{"compound": "MgMnRh2", "space_group": "Fm-3m, no. 225", "method": "r2SCAN-L", "remark": "not the ground state", "atomic volume [Å³ per atom]": 14}
{"compound": "potassium gallium disulfide", "space_group": "I-42d, no. 122", "method": "SCAN", "atomic volume [Å³ per atom]": 25}
{"compound": "RbBe4As3", "space_group": "P4/mmm, no. 123", "method": "HSE06", "atomic volume [Å³ per atom]": 18}
{"compound": "Pt2ZnAl2", "space_group": "P-3m1, no. 164", "system": "at 8 GPa", "method": "r2SCAN+SOC", "atomic volume [Å³ per atom]": 15}
{"compound": "C15 uranium dialuminide", "method": "AM05", "atomic volume [Å³ per atom]": 18}
{"compound": "TiCo5", "space_group": "F-43m, no. 216", "method": "LDA", "atomic volume [Å³ per atom]": 11}
{"compound": "Y3GeN", "space_group": "Pm-3m, no. 221", "method": "PET-OMat-S (machine-learned potential)", "atomic volume [Å³ per atom]": 21}
{"compound": "BaSc2Te4O12", "space_group": "P-1", "method": "PBEsol", "atomic volume [Å³ per atom]": 17}
{"compound": "niobium(IV) selenide", "space_group": "I4_1/a, no. 88", "method": "PBEsol", "atomic volume [Å³ per atom]": 23, "measured": "NbSe2 (P-6m2): volume = 22.24 Å³/atom (diffraction)"}
{"compound": "Pd2PtC2", "space_group": "C2, no. 5", "system": "-3% biaxial strain in the (010) plane", "method": "PBEsol", "atomic volume [Å³ per atom]": 12}
{"compound": "Pb2Zn2S3Te", "space_group": "Amm2, no. 38", "system": "at 3 GPa", "method": "CHGNet 0.3.0 (machine-learned potential)", "remark": "doubtful: it relaxed to a cell whose proportions differ from the given one's by over 8%", "atomic volume [Å³ per atom]": 26}
{"compound": "C6Al2Cl10N2S4", "space_group": "P-1", "system": "-2% uniaxial strain along [001]", "method": "HSE06+D3", "atomic volume [Å³ per atom]": 23, "measured": "unstrained C6Al2Cl10N2S4 (P-1): volume = 22.63 Å³/atom (293 K, diffraction)"}
{"compound": "Cr4AgHgSe8", "space_group": "F-43m, no. 216", "system": "spins parallel", "method": "LDA", "atomic volume [Å³ per atom]": 21}
{"compound": "BC8 carbon", "method": "PBEsol", "atomic volume [Å³ per atom]": 5, "measured": "C (Fd-3m): volume = 5.67 Å³/atom (323 K, diffraction)"}
{"compound": "Co3Ge2S2", "space_group": "R-3m, no. 166", "method": "BLYP", "atomic volume [Å³ per atom]": 15}
{"compound": "BaAsO3", "space_group": "Fm-3m, no. 225", "method": "SevenNet-l3i5 (machine-learned potential)", "atomic volume [Å³ per atom]": 14}